Simulation summary

We ran r²SCAN+SOC on Ir substituting for Co (next to 12 Co) in Co7Ni (Fm-3m) (14.3% Ir) and found that its electronic density of states near the Fermi level (within about 0.4 eV) is 0.882 states/eV per atom, its total magnetic moment per cell is 13.02 μ_B, its maximum local spin moment is 1.994 μ_B and its largest orbital moment magnitude on any atom is 0.087 μ_B.

When monostrontium ruthenate (P63/mmc, #194) is calculated with DFT (LDA), the electronic density of states near the Fermi level (within about 0.4 eV) is 0.598 states/eV per atom and the maximum local spin moment is 0.005 μ_B. Experimentally, SrRuO3 (Pnma) has an ordered moment of 1.4 μB (for Ru, at a low temperature, by neutron diffraction, on a powder).

We ran hybrid DFT (HSE06) on Sc_Ti in TiPt7 (C2/m, #12) (1 of 4 replaced) and found that its electronic density of states near the Fermi level (within about 0.4 eV) is 0.604 states/eV per atom.

We ran AM05 on V_Nb^0 in YNbAsO (P4/nmm, #129) (32 atoms/cell) and found that its electronic density of states near the Fermi level (within about 0.4 eV) is 0.335 states/eV per atom.